DFT results

At the DFT-r2SCAN level, cubic Os₄V₃Li [Im3̄m] shows a shear modulus of 149 GPa and a Young's modulus of 380 GPa.

At the DFT-r2SCAN level, tetragonal YbOCl [P4/nmm] shows a net magnetic moment of 0.00 μB per atom. Experiment gives YbOCl (layered trigonal R-3m) a saturation moment per atom of 0.5333 μB (single crystal, in a saturating field, along c, 1.8 K, vibrating sample magnetometry).

According to DFT-PBE, hexagonal ZnLaGe [P6₃/mmc] has a formation energy of -0.69 eV per atom.

According to DFT-r2SCAN, Mg2IrH5 [P4/nmm] has a formation energy of -0.43 eV per atom.

According to r2SCAN+U, KCrF5 [Immm] has a net magnetic moment of 0.00 μB per atom.

According to r2SCAN+rVV10, monoclinic WSeCl₃ [C2/m] has a net magnetic moment of 0.00 μB per atom.

According to DFT-HSE06, M′-TaSmO₄ (remark: 4f levels left out) has a calculated band gap of 5.78 eV. In experiments on TaSmO4 (C2/c), the optical gap is 3.68 eV (diffuse reflectance).

According to r2SCAN+U, Ce3AcTe2F8 [P-6m2] has a density of 6.84 g/cm³ and an energy above competing phases of -1 meV/atom.

According to r2SCAN+U, triclinic Ni₂PO₄F [P1̄] has a net magnetic moment of 0.00 μB per atom.

At the DFT-r2SCAN level, monoclinic RuNiSe₄ [P2₁/c] shows a density of 7.30 g/cm³, an energy above competing phases of 8 meV/atom and a cohesive energy of 3.93 eV/atom.

According to r2SCAN+U, orthorhombic MnAsO₄ [Cmmm] has a volume of 10.1 Å³ per atom. Measurements on MnAsO4 (P21/c) find a volume of 11.89 Å³/atom (293 K, diffraction).

According to DFT-r2SCAN, tetragonal Tl₅Te₃ [I4/mcm] has a shear modulus of 12 GPa and a Young's modulus of 31 GPa.

At the DFT-r2SCAN level, hexagonal Ga₂Pt₃Y [P6/mmm] shows a net magnetic moment of 0.00 μB per atom.

According to DFT-HSE06, rhombohedral PtGeBr₆ [R3̄] has a calculated band gap of 1.64 eV.

According to r2SCAN+U, CoZrF6 [P-1] has a density of 3.67 g/cm³ and an energy above competing phases of 21 meV/atom.

According to r2SCAN+rVV10, tetragonal MgCaTe₂ [P4/nmm] has a formation energy of -1.43 eV per atom.